DFT results

* TiZrHf4Si2O16 (P-4m2, no. 115): PET-OMat-S (machine-learned potential) lowest optical phonon frequency at Γ (imaginary shown as negative) 61.65 1/cm
* α-quartz silicon dioxide: PBE+D3 relative energy E_rel (reference: C2/c structure) -24.80 meV per atom
* CsCl-type SiCo: GGA-PBE cell volume per atom 10.8 Å³ per atom
* SnGe2SiO8 (Immm, no. 71), uniaxial strain ∥ [001]: +4.5%: GGA-PBEsol lattice constant a 5.778 Å, b-axis lattice constant 6.294 Å, lattice parameter c 6.675 Å, calculated density 5.747 g/cm³, mean nearest-neighbour distance 1.849 Å, shortest Si nearest-neighbour distance 1.750 Å
* titanium mononitride: LAK cell volume per atom 9.8 Å³ per atom; vs experiment: volume = 9.51 Å³/atom (diffraction)
* cupric fluoride, freestanding sheet, isotropic in-plane strain of +2.4%: rSCAN net magnetization 0.33 μ_B/atom
* HfSSe, freestanding sheet: HSE06@PBE ionization potential 6.12 eV
* Ta2Ti (Fd-3m, no. 227): GGA-PBEsol cell volume per atom 18.4 Å³ per atom
* ZnMgSi2N4 (Pc, no. 7), under +5.4% shear between [010] and [001]: r²SCAN (remark: doubtful: it includes the strain energy of another functional's geometry) E(ε) − E(0) 11.51 meV per atom
* ZrPtGe2 (Pmn21), +3.6% biaxial strain in the (010) plane: PBE+SOC density of states within about 0.2 eV of the Fermi energy 0.426 states/eV per atom
* Ta2SrBa3O9 (P-3m1, no. 164), (11-20) plane strained biaxially by +0.8%: PET-MAD-S 1.6 (machine-learned potential) cell volume per atom 15.7 Å³ per atom; vs experiment: unstrained Ta2SrBa3O9 (P63/mmc): volume = 16.34 Å³/atom (diffraction)
* Ti2Mo2CN (Cmmm): MACE-MPA-0 (machine-learned potential) lowest optical phonon frequency at Γ (imaginary shown as negative) -62.04 1/cm
* Mg2Pb (Fm-3m), -1.5% uniaxial strain along [001]: PW91 lowest optical phonon frequency at Γ (imaginary shown as negative) 167.2 1/cm
* polar orthorhombic zirconium dioxide, uniaxial strain ∥ [100]: +1.2%: MACE-MPA-0 (machine-learned potential) cell volume per atom 11.9 Å³ per atom; vs experiment: unstrained ZrO2 (Pca21): volume = 11.28 Å³/atom (diffraction)
* Ti3CrMo2N6 (P-6): AM05 net magnetization 0.01 μ_B/atom
* Se (R-3): rev-vdW-DF2 cell volume per atom 25.9 Å³ per atom; vs experiment: volume = 27.51 Å³/atom (diffraction)